Simulation summary

HSE06+D3 gives a 2D sheet of SbSeCl (No. 12) (4 layers) a mean distance to the nearest neighbour of 2.664 Å, a height between the outermost atoms of 22.23 Å and a mean spacing of the layers of 6.289 Å.
PBEsol+DMFT predicts that Zn substituting for Cr in L12 CrPt3 (Pm-3m) (1 in 8) has a largest lasting moment of a d shell in the paramagnet of 3.357 μB and a largest instantaneous moment of a d shell of 3.642 μB.
HSE06 gives ordered Cd0.25Zn0.75S (No. 160) a theoretical band gap of 2.68 eV. In the lab, Cd0.25Zn0.75S (alloy, P63mc) shows a band gap of 3.2 eV (film, optical absorption).
HSE06 predicts that Sc6O5 (No. 12) (remark: doubtful: it includes the strain energy of another functional's geometry) has a formation energy of -2.69 eV per atom.
r2SCAN+rVV10 predicts that the (100) face of Mn4RhCo3 (No. 139) (10.1 Å film) has a work function of 4.42 eV.
PET-MAD-S 1.6 (machine-learned potential) predicts that Pb3Mg2Se2Te3 (Immm) has a formation energy of -0.78 eV per atom.
r2SCAN predicts that the (100) face of ScZr2Au6 (No. 12) (6.5 Å film) has a surface energy of 1.86 J/m².
PBEsol predicts that TlInF3 (No. 139) has a hole mass (harmonic mean over directions) of 2.667 m_e, an elastic constant C11 of 90.05 GPa, an elastic constant C12 of 10.57 GPa, an elastic constant C13 of 30.35 GPa and an elastic constant C33 of 71.07 GPa.
HSEsol predicts that the (110) face of ZrTiPdIn (No. 99) (6.4 Å film) has a theoretical band gap of 0.00 eV.
PBE0 predicts that Te substituting for Br in HfCl2Br2 (P2/c) (1 in 12) has a theoretical gap between filled and empty levels of 2.093 eV, a net spin moment of the cell of 1 μB and a largest spin moment on one atom of 0.517 μB.
HSE06 gives oxygen incorporated on the nitrogen sublattice (O_N) (site 2 of 4) in YScN2 (No. 10) (1 in 12) a theoretical widest gap near the Fermi level of 0.978 eV and a theoretical gap between filled and empty levels of 0.000 eV.
HSE06 predicts that platinum incorporated on the iridium sublattice (Pt_Ir) (next to 1 Co and 6 La) in La6Ir2CoAu (No. 146) (1 in 6) has a density of states within about 0.4 eV of the Fermi level of 0.676 states/eV per atom.
r2SCAN gives a neutral vacant gallium site (Va_Ga) (site 2 of 3) in ordered Ga0.625Al0.375Sb (No. 38) (32-atom cell, from the pure elements) (remark: doubtful) a formation energy of 2.63 eV.
r2SCAN+rVV10 predicts that Cu4CoSn2S7 (No. 5) (remark: not the ground state) has a largest spin moment on one atom of 2.290 μB.
PBEsol predicts that the (110) face of wolframite-type FeMoO4 (10.7 Å film) has a surface energy of 1.22 J/m².
r2SCAN gives neutral sulfur on the phosphorus site (S_P) in Y3PS2 (No. 164) (24-atom cell) a mean outward shift of the defect site's first shell of neighbours of 0.038 Å and a largest shift of a host atom of 0.039 Å.